W<sub>2</sub>Ta (Fmmm, #69) / HSE06, intrinsic part, bands filled at 300 K / intrinsic spin Hall conductivity calculated with HSE06 -1019 ħ/e S/cm / SHC for spin along the spin-current direction (HSE06) 267 ħ/e S/cm
HfCuTlSe<sub>3</sub> (Cmcm, #63) / r2SCAN / modulus of rigidity 24 GPa / elastic modulus (E) 60 GPa
L-antimony(III) oxyfluoride / r²SCAN+D4 / mean atomic volume 16 Å³/atom [experiment: volume = 16.62 Å³/atom (diffraction)]
Zn4Sn3TaN8 (Cm) / r2SCAN / net magnetization 0.0 μB per atom
Lu4C3 (I-43d), temperature: 300 / derived from AMSET without the carriers' screening of phonons (r²SCAN's bands fitted to HSE06's, with spin-orbit coupling), and from the phonons' Boltzmann equation (r²SCAN+rVV10) / peak n-type ZT at 600 K with the lattice thermal conductivity scaled from 300 K 0.21
cesium aluminate (Cmce, #64), (0 1 0)-oriented surface / r2SCAN / E<sub>vac</sub> − E<sub>VBM</sub> 3.6 eV
TiTaO3N (P212121) / r²SCANh / calculated band-gap energy 3.3 eV
TiW8Bi (I4/mmm), no spin / r2SCAN / crystal density 16.09 g/cc / cohesive energy 7.08 eV per atom / total DOS at the Fermi energy 0.581 per eV per atom
Ge<sub>2</sub>Te<sub>3</sub> (R-3m, #166), (0001)-oriented surface / PBEsol / work function Φ 4.9 eV
magnesium bismuthide (Ia-3, #206), (1 1 0)-oriented surface / r2SCAN / specific surface energy 0.4 J/m^2
BeNaAs (P6<sub>3</sub>/mmc, #194), temperature: 300 / Boltzmann equation in PET-MAD, on a structure that the potential relaxed and DFT didn't / mean LTC at 300 K (phonon Boltzmann equation, machine-learned force field) 13.23 W m-1 K-1 / lattice thermal conductivity along the most conductive direction at 300 K from the Boltzmann transport equation with a machine-learned potential 18.13 W m-1 K-1 / min. principal κ<sub>L</sub> (300 K, BTE, MLIP) 3.42 W m-1 K-1 / max-to-min anisotropy ratio of the phonon thermal conductivity at 300 K from BTE calculations with a machine-learned force field 5.31 / direction-averaged LTC in the isotopically pure limit at 300 K (MLP-based phonon BTE) 13.23 W m-1 K-1 / mean ratio of phonon linewidth to phonon frequency at 300 K from the Boltzmann equation with MLIP force constants 1.00 %
AlInF<sub>6</sub> (P312, #149), temperature: 300 / Boltzmann equation in the hybrid HSE06 / Tr(κ<sub>ph</sub>)/3 at 300 K at the HSE06 level 10.0 W m-1 K-1 / smallest eigenvalue of κ<sub>lat</sub> (HSE06, phonon BTE, T = 300 K) 8.04 W m-1 K-1 / ratio of κ<sub>L</sub> along the most conductive direction to that along the least conductive at 300 K (Boltzmann transport, HSE06) 1.73 / average phonon linewidth-to-frequency ratio at 300 K from the Boltzmann transport equation with HSE06 1.89 % / off-diagonal fraction κ<sub>OD</sub>/κ<sub>L</sub> at 300 K from phonon Boltzmann transport at the HSE06 level 2.46 %
TiV2C3 (C2/m) / anisotropic Eliashberg theory in r²SCAN / superconducting transition temperature from anisotropic Eliashberg theory with the r2SCAN functional 10.1 K
NaGaTe₂ (I4/mcm) / DD-r²SCANH with spin-orbit coupling / calculated band-gap energy 0.9 eV
NbZrCN (P6<sub>3</sub>mc, #186) / the RPA on formation and cohesion (on r²SCAN's orbitals) / RPA cohesive energy 7.44 eV per atom
ScVO3 (Pnma) / HSE06 / E<sub>form</sub> -3.2 eV per atom
ZnMgS<sub>2</sub> (P-4m2, #115), (1 0 0)-oriented surface / r2SCAN / specific surface energy 0.6 J/m^2
AgScS2 (P-3m1) / r²SCAN+rVV10 / modulus of rigidity 24 GPa / elastic modulus (E) 65 GPa
gallium(III) selenide (Cmc2<sub>1</sub>, #36) / r²SCAN with independent particles and HSE06's gap, where absorption reaches 1 per μm (remark: by direct transitions alone, 0.27 eV above the indirect gap) / optical absorption edge taken at α = 1 μm⁻¹ 1.40 eV
Ta<sub>3</sub>O<sub>5</sub>F<sub>4</sub> (P2<sub>1</sub>, #4) / r2SCAN / mean atomic volume 15 Å³/atom
V<sub>3</sub>Cu<sub>2</sub>AgSr<sub>2</sub>O<sub>12</sub> (I4<sub>1</sub>/a, #88), temperature: 300 / r2SCAN (remark: without scattering by spins) / maximum directional lattice thermal conductivity at 300 K from the Boltzmann transport equation with r2SCAN 1.24 W m-1 K-1 / isotopically pure average lattice thermal conductivity at 300 K (r2SCAN, BTE) 1.16 W m-1 K-1 / aa component of the lattice thermal conductivity tensor at 300 K (BTE with r2SCAN force constants) 1.24 W m-1 K-1 / phonon thermal conductivity along b at 300 K from r²SCAN Boltzmann transport calculations 1.24 W m-1 K-1 / lattice thermal conductivity along the c axis at 300 K (BTE, r2SCAN) 1.00 W m-1 K-1
Cs3MgTiBr9 (P6322) / r²SCAN with independent particles and HSE06's gap, at long wavelengths / long-wavelength birefringence in the independent-particle approximation 0.002 / index of refraction n(λ → ∞) at the independent-particle level 1.89
Pb2MoO4 (P21/c), temperature: 300, mass of: Pb, mass: 69.0 / Boltzmann equation in r²SCAN+U, with Pb's mass set to 69 (remark: without scattering by spins) / directionally averaged κ<sub>L</sub> at 300 K from the r2SCAN+U phonon BTE with one element's mass altered 3.37 W m-1 K-1 / largest eigenvalue of the κ<sub>l</sub> tensor at 300 K (Peierls–Boltzmann equation, r2SCAN+U, mass of one species rescaled) 4.13 W m-1 K-1 / minimum over directions of the lattice thermal conductivity κ<sub>l</sub> at 300 K from r2SCAN+U Boltzmann transport with mass substitution on one element 2.98 W m-1 K-1 / lattice thermal conductivity anisotropy ratio κ<sub>max</sub>/κ<sub>min</sub> at 300 K (BTE, r2SCAN+U, one element's mass changed) 1.39 / average κ<sub>L</sub> without isotope scattering at 300 K (r2SCAN+U BTE, one element's mass changed) 3.37 W m-1 K-1 / r²SCAN+U phonon BTE thermal conductivity in the a direction at 300 K with a modified mass for one atomic species 4.13 W m-1 K-1
2H-TaLiSe<sub>2</sub>, temperature: 300 / Boltzmann equation in the hybrid HSE06 / average lattice thermal conductivity at 300 K from the Boltzmann transport equation (HSE06) 8.53 W m-1 K-1 / smallest eigenvalue of κ<sub>lat</sub> (HSE06, phonon BTE, T = 300 K) 2.44 W m-1 K-1 / ratio of κ<sub>L</sub> along the most conductive direction to that along the least conductive at 300 K (Boltzmann transport, HSE06) 4.74 / average phonon linewidth-to-frequency ratio at 300 K from the Boltzmann transport equation with HSE06 2.34 % / off-diagonal fraction κ<sub>OD</sub>/κ<sub>L</sub> at 300 K from phonon Boltzmann transport at the HSE06 level 1.10 %
MoInS<sub>3</sub> (P312, #149) / HSE06 / calculated smallest valence-to-conduction band separation at the same k-point 1.67 eV
InPd (Pm-3m, #221), (2 1 1)-oriented surface / r2SCAN / work function Φ 4.5 eV
CdMg<sub>2</sub>Ag<sub>2</sub>Te<sub>4</sub> (C2/m, #12) / r²SCAN+rVV10 / B<sub>0</sub> 49 GPa
InAgP<sub>4</sub>S<sub>6</sub> (P3, #143) / r2SCAN / E<sub>form</sub> -0.3 eV per atom
Tb5YN4 (P-3m1) / PBEsol (remark: 4f moments left out; the magnetic order is undecided) / maximum local magnetic moment 0.35 Bohr magnetons / saturation magnetic polarisation J<sub>s</sub> 0.00 T / magnitude of the spin polarization at the Fermi level 0.00 % / lowest energy among non-FM spin configurations, referenced to FM -1 meV per magnetic atom
Ga3AsSe2 (P3m1) / r²SCAN+rVV10 / E<sub>form</sub> -0.6 eV per atom
Ir<sub>3</sub>Ti<sub>4</sub> (C2/m, #12) / PBEsol / E<sub>form</sub> -0.8 eV per atom
Co<sub>2</sub>BeO<sub>4</sub> (Pnma, #62) / r2SCAN / modulus of rigidity 153 GPa / elastic modulus (E) 382 GPa